{"compound": "KAlS2", "space_group": "I-4m2", "method": "OFR2", "hole mass (harmonic mean over directions) [m_e]": 1.142}
{"compound": "ordered Zn₀.₅Cd₀.₅HOF", "space_group": "Pm, monoclinic", "method": "r²SCAN", "static dielectric constant": 9}
{"compound": "Ta₄W₅", "space_group": "P-3m1, trigonal", "method": "GGA-PBEsol", "density of states within about 0.2 eV of the Fermi level [states/eV per atom]": 0.636, "shear modulus (Hill average) [GPa]": 102.7, "Young's modulus (Hill average) [GPa]": 273.4, "elastic constant C11 [GPa]": 398.8, "elastic constant C12 [GPa]": 207.7, "elastic constant C13 [GPa]": 199.7}
{"compound": "Ca₄BiTe₂Br", "space_group": "I4/mmm, tetragonal", "method": "r²SCAN", "volume [Å³/atom]": 32}
{"compound": "Ta₂GaC MAX phase", "method": "DFT-LDA", "volume [Å³/atom]": 14}
{"compound": "NaPd3B", "space_group": "P6/mmm", "method": "PET-OMAD-S (machine-learned potential)", "lowest optical phonon at the zone centre (negative if imaginary) [cm⁻¹]": 82.35}
{"compound": "RhNiCuSn", "space_group": "F-43m, cubic", "method": "PET-OMat-S (machine-learned potential)", "formation energy [eV/atom]": -0.2}
{"compound": "InAl₅N₆", "space_group": "R3, rhombohedral", "method": "DFT-LDA", "calculated smallest direct gap [eV]": 3.195}
{"compound": "elemental chlorine (Cl)", "space_group": "P2₁/c, monoclinic", "system": "at a pressure of 1.5 GPa", "method": "DFT-LDA", "remark": "without LO-TO splitting", "highest zone-center phonon [cm-1]": 430, "experiment": "Cl (Cmce) at ambient pressure: highest zone-centre phonon = 539 cm⁻¹ (Raman spectroscopy)"}
{"compound": "CsTlK2I4", "space_group": "P2/m", "method": "DFT-LDA", "calculated band gap [eV]": 3.2}
{"compound": "GePTe₃", "space_group": "R-3, rhombohedral", "system": "-3% (0001) biaxial strain", "method": "r2SCAN+D3(BJ)", "remark": "doubtful: it relaxed to a cell whose proportions differ from the given one's by over 8%", "calculated smallest direct gap [eV]": 0.982}
{"compound": "ordered Cs₂NaP₀.₅As₀.₅", "space_group": "P-6m2, hexagonal", "method": "r2SCAN+SOC", "formation energy [eV/atom]": -0.4}
{"compound": "K₂HfCl₂I₄", "space_group": "C2/m, monoclinic", "system": "uniaxially strained by +2.4% along [001]", "method": "r²SCAN", "lattice constant a [Å]": 13.00, "lattice constant b [Å]": 8.182, "lattice constant c [Å]": 8.326, "density [g/cm³]": 4.043, "mean distance to the nearest neighbour [Å]": 2.817, "shortest distance from Cl to its first shell of neighbours [Å]": 2.423}
{"compound": "beta-gallium monosulfide", "system": "under +1.2% shear between [1-100] and [0001]", "method": "GW (G0W0@HSE06)", "calculated smallest direct gap [eV]": 3.436, "experiment": "unstrained GaS (P63/mmc): smallest direct gap = 2.79 eV (powder, diffuse reflectance)"}
{"compound": "Mg₂Zn₃CdS₂Se₄", "space_group": "P1, triclinic", "system": "-1.5% (100) biaxial strain", "method": "GGA-PBEsol", "calculated band gap [eV]": 1.7}
{"compound": "Ta₂NiAl₃", "space_group": "P6₃/mmc, hexagonal", "system": "at a pressure of 5 GPa", "method": "r²SCAN", "resistivity at 300 K [μΩ cm]": 16}
{"compound": "Ni₅SiAs", "space_group": "P4/mmm, tetragonal", "method": "PBEsol+DMFT", "largest lasting moment of a d shell in the paramagnet [μB]": 0.060, "largest instantaneous moment of a d shell [μB]": 0.997, "mass enhancement of the quasiparticles": 1.330}
{"compound": "ZrCoZn", "space_group": "Cmcm, orthorhombic", "system": "uniaxially strained by -1.6% along [001]", "method": "GGA-PBEsol", "lowest optical phonon at the zone centre (negative if imaginary) [cm⁻¹]": 129.2}
{"compound": "NbCdI₄", "space_group": "C2/m, monoclinic", "method": "vdW-DF2", "remark": "doubtful: the cells may be in different spin or electronic states, so their differences needn't come from the stated change", "volume [Å³/atom]": 40}
{"compound": "ordered AlAs₀.₈Sb₀.₂", "space_group": "R3m, rhombohedral", "method": "evGW0@PBEsol", "calculated smallest direct gap [eV]": 1.814}
{"compound": "Hf6CuAg5", "space_group": "Cmm2", "method": "r²SCAN", "volume [Å³/atom]": 19}
{"compound": "Fe₄Ni₅", "space_group": "I4/mmm, tetragonal", "method": "PBEsol+DMFT", "largest lasting moment of a d shell in the paramagnet [μB]": 2.288, "largest instantaneous moment of a d shell [μB]": 2.617}
{"compound": "Cs2NiF5", "space_group": "P4/mmm", "method": "HSE", "formation energy [eV/atom]": -2.5}
{"compound": "CsLiGeF6", "space_group": "P312", "method": "GGA-PBEsol", "electron effective mass [m_e]": 0.67}